hybrid DFT (HSE06) gives o-TbMnO3 (remark: 4f levels left out) a theoretical direct band gap of 2.90 eV. In experiments on it, the smallest direct gap is 1.7 eV (single crystal, 295 K, ellipsometry).